{"compound": "HfZr3", "space_group": "Pm-3m, no. 221", "method": "revPBE", "average volume per atom [Å^3/atom]": 23.5}
{"compound": "body-centered cubic W", "expt.": "Poisson's ratio 0.28 (bcc), longitudinal speed of sound 5.2 km/s (isotropic material), transverse speed of sound 2.9 km/s, Debye temperature 400 K (compiled low-temperature limit)", "method": "DFT (PBEsol)", "highest Gamma-point phonon wavenumber of the calculated cell [cm-1]": 181.2, "VRH Poisson's ratio": 0.293, "longitudinal sound velocity v_l (polycrystalline) [km s⁻¹]": 5.252, "aggregate shear-wave velocity V_S [km s⁻¹]": 2.844, "Debye temperature Θ_D from the average sound velocity [K]": 377.2}
{"compound": "Na", "space_group": "P63/mmc, no. 194", "expt.": "Na (phase not stated): bulk modulus 6.8 GPa (single crystal, 195 K, from single-crystal elastic constants)", "method": "DFT (r2SCAN)", "incompressibility [GPa]": 8}
{"compound": "L12 Pd3Ti", "space_group": "Pm-3m, no. 221", "method": "DFT (PBEsol)", "remark": "doubtful", "density of states within about 0.2 eV of the Fermi energy [states/eV per atom]": 0.324}
{"compound": "zinc blende GaP", "space_group": "F-43m, no. 216", "system": "+1.6% biaxial strain in the (001) plane, other dimensions held", "expt.": "unstrained GaP (zincblende, F-43m): smallest direct gap 2.78 eV (300 K, at zone centre)", "method": "DFT (PBEsol)", "calculated E_g^dir [eV]": 1.501}
{"compound": "ZnSiN2", "space_group": "R-3m", "system": "+1.6% biaxial strain in the (0001) plane", "method": "DFT (PBEsol)", "incompressibility [GPa]": 226}
{"compound": "MoB", "space_group": "P-6m2", "method": "DFT (PBEsol)", "(ρλ)_ab [10⁻¹⁶ Ω m²]": 6.442, "ρλ figure of merit for c-axis transport [10⁻¹⁶ Ω m²]": 3.832}
{"compound": "tetragonal PbTiO3", "space_group": "P4mm", "system": "at 20 GPa", "expt.": "PbTiO3 (tetragonal perovskite, P4mm) at ambient pressure: bulk modulus 88 GPa (single crystal, Brillouin light scattering)", "method": "PET-OMAD-S (machine-learned potential)", "incompressibility [GPa]": 254}
{"compound": "HfN4Ti2Zr", "space_group": "P4/mmm, no. 123", "method": "DFT (r2SCAN)", "a-axis length [angstrom]": 3.129, "c-axis lattice parameter [angstrom]": 8.820, "density [g/cm3]": 8.102, "mean nearest-neighbour distance [angstrom]": 2.193}
{"compound": "Mo2NbTa", "space_group": "P2/m, no. 10", "method": "DFT (PBEsol)", "min. optical phonon freq. at Γ (imag. as negative) [cm-1]": 148.3, "EPC constant λ": 0.309, "300 K electron mean free path [nm]": 13.67}
{"compound": "rock salt CNb", "space_group": "Fm-3m, no. 225", "expt.": "volume 11.16 Å³/atom (diffraction)", "method": "DFT (PBE)", "average volume per atom [Å^3/atom]": 11.2}
{"compound": "ScGe", "space_group": "Cmcm", "method": "DFT (r2SCAN)", "average volume per atom [Å^3/atom]": 19.1}
{"compound": "rutile-type O2Si", "system": "at 4 GPa", "expt.": "O2Si (P42/mnm) at ambient pressure: volume 7.79 Å³/atom (diffraction)", "method": "DFT-LDA", "average volume per atom [Å^3/atom]": 7.6}
{"compound": "Cd2SeTe", "space_group": "P-4m2, no. 115", "method": "DFT (PBEsol)", "aggregate shear-wave velocity V_S [km s⁻¹]": 1.593, "Debye temperature Θ_D from the average sound velocity [K]": 169.7}
{"compound": "AlN4Sc3", "space_group": "I4/mmm, no. 139", "system": "-1% biaxial strain in the (001) plane", "method": "DFT (PBEsol)", "a-axis length [angstrom]": 4.360, "c-axis lattice parameter [angstrom]": 8.747, "density [g/cm3]": 4.352, "mean nearest-neighbour distance [angstrom]": 2.153, "shortest N–X distance (X in the first shell) [angstrom]": 2.107, "longest N bond length in the first coordination shell [angstrom]": 2.267}
{"compound": "hexagonal GaInO3", "space_group": "P63/mmc, no. 194", "expt.": "GaInO3 (β-Ga2O3 type, C2/m): band gap 3.3 eV (approximate)", "method": "HSE06@PBE", "calculated E_g^dir [eV]": 3.372}
{"compound": "HfRh3", "space_group": "Pm-3m, no. 221", "expt.": "volume 14.96 Å³/atom (diffraction)", "method": "MACE-MPA-0 (machine-learned potential)", "average volume per atom [Å^3/atom]": 15.5}
{"compound": "Ni4Sn4TiZr3", "space_group": "P-43m, no. 215", "method": "PET-OMAD-S (machine-learned potential)", "average volume per atom [Å^3/atom]": 18.2}
{"compound": "CuRhAl2", "space_group": "P4/mmm", "method": "DFT (PBEsol)", "Debye temperature Θ_D from the average sound velocity [K]": 418.3}
{"compound": "AlGaP2", "space_group": "P-4m2, no. 115", "method": "PET-MAD-S 1.6 (machine-learned potential)", "average volume per atom [Å^3/atom]": 20.4}
{"compound": "CdMgSe2", "space_group": "R3m, no. 160", "method": "DFT (PBEsol)", "polycrystalline shear modulus in the Voigt-Reuss-Hill approximation [GPa]": 15.10, "Hill Young's modulus E_H [GPa]": 41.16, "elastic stiffness coefficient c11 [GPa]": 75.75, "elastic stiffness coefficient c12 [GPa]": 40.37, "elastic stiffness coefficient c13 [GPa]": 34.82}
{"compound": "AlCuSe2", "space_group": "R-3m, no. 166", "method": "DFT (PBEsol)", "elastic stiffness coefficient c33 [GPa]": 251.9, "elastic stiffness coefficient c44 [GPa]": 3.46, "VRH Poisson's ratio": 0.379}
{"compound": "InI", "space_group": "Cmcm", "method": "DFT (PBEsol)", "calculated E_gap [eV]": 0.87}
{"compound": "white tin (Sn)", "system": "+2.4% biaxial strain in the (001) plane", "method": "PET-OMAD-S (machine-learned potential)", "min. optical phonon freq. at Γ (imag. as negative) [cm-1]": 37.45}
{"compound": "C2HfMo", "space_group": "P-4m2, no. 115", "method": "DFT (r2SCAN)", "heat of formation [eV per atom]": -0.10}
{"compound": "NaCl-type AsSn", "method": "WC", "remark": "without LO-TO splitting", "highest optical phonon frequency at Γ [cm-1]": 94}
{"compound": "BGaP2", "space_group": "P3m1, no. 156", "method": "SCAN", "hole effective mass m_h* harmonically averaged over directions [m0]": 0.320}
{"compound": "zinc-blende BP", "space_group": "F-43m", "system": "-2.4% biaxial strain in the (001) plane", "expt.": "unstrained BP (zincblende, F-43m): thermal conductivity 4.6 W/(cm K)", "method": "PET-OMat-S (machine-learned potential)", "directionally averaged lattice thermal conductivity κ_L at 300 K [W/mK]": 507.8, "lattice thermal conductivity perpendicular to the c axis at 300 K [W/mK]": 506.2, "lattice contribution to the c-axis thermal conductivity at 300 K [W/mK]": 511.1, "average κ_L at 300 K (isotopically pure) [W/mK]": 574.4}
{"compound": "AuHf2", "space_group": "I4/mmm, no. 139", "system": "+2.4% biaxial strain in the (001) plane", "expt.": "unstrained AuHf2 (I4/mmm): volume 20.19 Å³/atom (diffraction)", "method": "DFT (PBEsol)", "average volume per atom [Å^3/atom]": 20.1}
{"compound": "HfPtSi", "space_group": "F-43m, no. 216", "system": "+1.5% biaxial strain in the (111) plane, other dimensions held", "method": "rSCAN", "strain energy [meV/atom]": 10.26, "average in-plane normal stress (+ tensile, − compressive) [GPa]": 5.741}
{"compound": "Al4CoRu3", "space_group": "Im-3m, no. 229", "method": "PET-OMAD-S (machine-learned potential)", "aggregate shear-wave velocity V_S [km s⁻¹]": 3.767, "Debye temperature Θ_D from the average sound velocity [K]": 534.5}
{"compound": "BeS2Zn", "space_group": "P-4m2, no. 115", "system": "-1.2% uniaxial strain along [001]", "method": "DFT (PBEsol)", "incompressibility [GPa]": 90}